Simulation summary

r²SCANh predicts that triclinic Cu16SiB15NSe31 (No. 1) has a calculated band-gap energy of 2.27 eV.
DFT (r2SCAN) gives rhombohedral MgZnHf2N4 (No. 160) a mass density of 8.92 g/cc, an energy relative to competing phases of 33 meV per atom and an E_coh per atom of 5.78 eV atom⁻¹.
DFT (PBEsol) predicts that orthorhombic Ta6RhTe (No. 63) has a mean atomic volume of 18.7 Å³/atom.
DFT (PBEsol) gives rhombohedral KScZr2N4 (No. 166) a bulk modulus B of 150 GPa.
DFT (r2SCAN) gives orthorhombic CsPd2As2 (No. 63) a mass density of 6.17 g/cc, an energy relative to competing phases of -56 meV per atom, an E_coh per atom of 3.49 eV atom⁻¹ and a DOS at EF of 0.29 per eV per atom.
DFT (r2SCAN) predicts that orthorhombic MgPdTeO6 (No. 30) has a mean atomic volume of 10.7 Å³/atom.
r²SCAN+rVV10 predicts that rhombohedral Cs2Ti9Pb5Bi6 (No. 160) (remark: the magnetic order is undecided) has a maximum local magnetic moment of 0.73 Bohr magnetons, a magnetic polarization J of 0.00 T, an unsigned degree of spin polarisation at EF of 6 % and an energy advantage of parallel spin alignment over the best alternative arrangement of -7 meV per magnetic atom.
revTPSS predicts that YHf5S8 (Cm) has a mass density of 7.43 g/cc and a DOS at EF of 0.32 per eV per atom.
DFT (r2SCAN) gives the (001) surface of NbMoO4 (P21) a specific surface energy of 1.35 J m⁻².
DFT (r2SCAN) predicts that Mg3Co4ZnGe3Sb (P4/nmm) has a bulk modulus B of 92 GPa.
a hybrid's calculation of manganese's light (HSE06 ΔSCF on r²SCAN+U's structure, scaled to measurement) predicts that SrHfO3 (Pnma) (ion: Mn2+, site: Sr) has a photon energy of Mn(II) emission of 2.08 eV.
DFT (r2SCAN) predicts that a neutral O vacancy in In3Al5O12 (Ia-3d) has a net moment change per monovacancy (ΔM_vac) of 0.00 Bohr magnetons.
DFT (r2SCAN) predicts that monoclinic Mn5Fe2 (No. 12) has a heat of formation of 0.08 eV atom⁻¹.
r²SCAN+rVV10 gives rhombohedral TlErZnS3 (No. 166) a mean atomic volume of 23.3 Å³/atom.
hybrid DFT (HSE06) predicts that Al4CO4 (Cmc21) has a calculated direct band gap of 5.35 eV.
DFT (r2SCAN) gives a (140) slab of orthorhombic Li2MgNi2CuAs3 (No. 38) (no spin) an electron work function of 4.38 eV.